compound	symmetry	case	method	remark	result	experiment
NbW<sub>2</sub>MoSe<sub>8</sub>	Pmm2, no. 25	-1.5% (010) biaxial strain	GFN1-xTB (tight binding)	-	energy relative to the unstrained cell 4.353 meV/atom; mean in-plane stress, positive in tension -2.579 GPa	-
hcp Ru	P63/mmc	-	EAM (force field)	without LO-TO splitting	highest zone-center phonon 318 cm-1	-
WSSe	-	two-dimensional (2D) nanosheet	DFT (PBEsol)	-	work function 5.24 eV	-
Mn<sub>3</sub>Fe<sub>3</sub>GaBi	P-6m2, no. 187	-3% uniaxial deformation along [0001], cell otherwise fixed	AM05	-	density of states within about 0.2 eV of the Fermi level 0.863 states/eV per atom; spin polarisation near the Fermi level 16.89 %; largest spin moment on one atom 2.049 μB	-
RuScAl<sub>2</sub>O<sub>6</sub>	R3, no. 146	-	SevenNet-0 (machine-learned potential)	without LO-TO splitting	highest zone-center phonon 611 cm-1	-
Sn<sub>4</sub>S<sub>5</sub>Se<sub>3</sub>	Cm, no. 8	Cm-type order, 50% pairs of dissimilar atoms	MACE-MPA-0 (machine-learned potential)	doubtful: it includes the strain energy of another functional's geometry	energy relative to the Cm order with 33% unlike pairs -5.525 meV/atom	-
K6HgTe4	P63mc	-	r2SCAN+D3(BJ)	-	calculated band gap 1.67 eV	-
Mn<sub>2</sub>Ni<sub>4</sub>HgSi	R-3m, no. 166	-	MS2	-	magnetic moment 1.09 μB/atom	-
AgSn<sub>2</sub>	Fm-3m, no. 225	-	PW91	doubtful	mean Fermi velocity 10.23 10⁵ m/s	-
cubic perovskite barium titanate	-	-	revTPSS	-	volume 13.0 Å³/atom	volume 13.14 Å³/atom (298 K, diffraction)
HfZrCN	R3m, no. 160	-	DFT-LDA	doubtful: it includes the strain energy of another functional's geometry	formation energy -1.61 eV/atom	-
Cd<sub>3</sub>S<sub>2</sub>Se	Cm, no. 8	-	TPSS	-	electron effective mass 0.12 m_e	-
K<sub>2</sub>AgLuCl<sub>6</sub>	Fm-3m, no. 225	-	PET-OMat-S (machine-learned potential)	-	volume 29.7 Å³/atom	-
TlCr<sub>5</sub>O<sub>8</sub>	Pmna, no. 53	-	PBE+U	-	formation energy -1.93 eV/atom	-
HfTi2Ta3N6	Pmm2	+1.5% uniaxial strain along [001]	CHGNet 0.3.0 (machine-learned potential)	-	energy relative to the unstrained cell 0.647 meV/atom; uniaxial stress, positive in tension 1.321 GPa	-
thallium gallium disulfide	-	two-dimensional (2D) nanosheet, cell parameters taken from TlGaSe<sub>2</sub>	r2SCAN meta-GGA	doubtful	ionization potential 5.97 eV	-
TaNb<sub>3</sub>S<sub>8</sub>	P2/m, no. 10	-1.5% (001) biaxial strain	DFT (PBE)	-	density of states within about 0.4 eV of the Fermi level 0.552 states/eV per atom; energy relative to the unstrained cell 4.730 meV/atom; mean in-plane stress, positive in tension -2.551 GPa	-
PtAuIn<sub>4</sub>	R-3m, no. 166	-	SevenNet-l3i5 (machine-learned potential)	-	formation energy -0.38 eV/atom	-
Ba2WTeO8	I-4	-	LAK	-	electron effective mass 0.89 m_e	-
tantalum pentoxide	Pmm2, no. 25	-	PBE0@PBE	-	calculated band gap 4.54 eV	Ta2O5 (phase not stated): band gap 4.2 eV (300 K)
SnGeTe<sub>2</sub>	Imma, no. 74	-	DFT-LDA	-	calculated band gap 0.00 eV	-
PdNb<sub>2</sub>Se<sub>6</sub>	-	two-dimensional (2D) nanosheet	r2SCAN meta-GGA	-	work function 5.33 eV	-
MoReS<sub>4</sub>	-	two-dimensional (2D) nanosheet	r2SCAN meta-GGA	without LO-TO splitting	highest zone-center phonon 423 cm-1	-
ZrN	Fm-3m	on the lattice of NbN	DFT (PBE)	doubtful	mean Fermi velocity 11.12 10⁵ m/s	-
NaLi<sub>2</sub>F<sub>3</sub>	I4/mmm, no. 139	-	PET-MAD-S 1.6 (machine-learned potential)	-	volume 9.7 Å³/atom	-
K<sub>2</sub>SeO	P6<sub>3</sub>mc, no. 186	-	DFT (PBE)	-	hole mass (harmonic mean over directions) 1.297 m_e	-
CaAl2Si2	P-3m1	+2% biaxial strain in the (0001) plane	r2SCAN meta-GGA	-	density of states within about 0.2 eV of the Fermi level 0.109 states/eV per atom; energy relative to the unstrained cell 8.691 meV/atom; mean in-plane stress, positive in tension 3.203 GPa	-
CoAg<sub>3</sub>Cu<sub>2</sub>Sn<sub>6</sub>	P-3m1, no. 164	+3% uniaxial deformation along [11-20], cell otherwise fixed	DFT-LDA	-	density of states within about 0.4 eV of the Fermi level 0.487 states/eV per atom	-
TiTaGe<sub>2</sub>Si<sub>2</sub>	C2, no. 5	-	DFT-LDA	doubtful: it includes the strain energy of another functional's geometry	formation energy -0.49 eV/atom	-
Mg2TiGeO6	R3	on the lattice of Mg2SnGeO6	DFT (PBE)	-	mean distance to the nearest neighbour 1.946 Å; mean distance from the Ti site to its 6 nearest neighbours 2.017 Å	-
La<sub>2</sub>Ru<sub>3</sub>Pt<sub>3</sub>B<sub>4</sub>	P6/mmm, no. 191	-	PET-OMat-S (machine-learned potential)	-	volume 14.2 Å³/atom	-
NaTi<sub>3</sub>Se<sub>6</sub>	P-3m1, no. 164	-	PBE+D3(BJ)	-	volume 20.4 Å³/atom	-